First-principles data

Task: estimate the rVV10 result for a free-standing 2D crystal of 3R graphite (carbon) (2 ML).
Answer: work function 4.3 eV
Experiment gives C (graphene, P63/mmc) a work function of 4.6 eV (monolayer).